Simulation summary

| formula | symmetry | case | theory | remark | result | experimental value |
|---|---|---|---|---|---|---|
| SnSi3Ge4 | P3m1 | +1.2% biaxial strain in the (0001) plane | GFN1-xTB (tight binding) | doubtful: the gap is so narrow that the bands may be crossed or inverted | theoretical minimum direct band gap 0.197 eV | - |
| ordered Si0.5Ge0.5 | P-3m1, trigonal | under biaxial strain of +1.2% in the (0001) plane | Tersoff (force field) | without LO-TO splitting | highest Γ-point phonon frequency 509 cm^-1 | Si0.5Ge0.5 (diamond-type random alloy, Fd-3m): highest zone-centre phonon = 490 cm⁻¹ (film, 300 K, Raman scattering) |
| AlN | - | under biaxial strain of +1.6% in the (11-20) plane | GW (G0W0@PBE) | - | theoretical minimum direct band gap 5.600 eV | unstrained AlN (adamantine, P63mc): band gap = 6.2 eV (300 K) |
| AgPt3 | Pm-3m, cubic | - | DFT-r2SCAN | - | incompressibility 223 GPa | - |
| Ga2TeSe | R3m | - | CHGNet 0.3.0+D3(BJ) (machine-learned potential) | - | mean atomic volume 26 Å³/atom | - |
| ordered CuZnAs0.25P0.75 | P-43m, cubic | under biaxial strain of -1.5% in the (001) plane | r2SCAN+rVV10 | - | N(E) within ~0.4 eV of EF 0.057 states/eV per atom; avg. in-plane stress (+ = tension) -1.696 GPa | - |
| InAl3O6 | R3 | +2.4% biaxial strain in the (0001) plane | MACE-MPA-0 (machine-learned potential) | - | strain energy Es 15.76 meV/atom; avg. in-plane stress (+ = tension) 10.40 GPa | - |
| HfZrSi2O8 | I-4 | on the lattice of HfZrGe2O8 | DFT-HSE06 | - | theoretical minimum direct band gap 5.878 eV | - |
| Na2AgI3 | P-3m1 | - | DFT-PBEsol | - | formation energy -1.0 eV per atom | - |
| KAgTe | P4/nmm | +1% uniaxial strain along [100] | SCAN | - | theoretical minimum direct band gap 1.139 eV | - |
| Sr2TiMoTe6 | P-3m1 | - | DFT-PBEsol | - | N(E) within ~0.2 eV of EF 0.713 states/eV per atom | - |
| B19 IrW | - | - | DFT-r2SCAN | - | mean atomic volume 15 Å³/atom | volume = 14.78 Å³/atom (diffraction) |
| AlO3Y | R32, rhombohedral | under biaxial strain of +2% in the (0001) plane | HSE06@PBE | - | theoretical band-gap energy 5.6 eV | - |
| Ru2TaTi | P4/mmm, tetragonal | - | MACE-MPA-0 (machine-learned potential) | - | incompressibility 225 GPa | - |
| ordered Hf0.5Zr0.5N | P-6m2, hexagonal | - | PET-MAD-S 1.6 (machine-learned potential) | - | formation energy -2.0 eV per atom | - |
| HfMo3N4 | P-3m1, trigonal | - | SevenNet-0 (machine-learned potential) | - | wavenumber of the lowest-lying optical phonon at the Brillouin zone centre (negative if imaginary) 62.33 cm^-1 | - |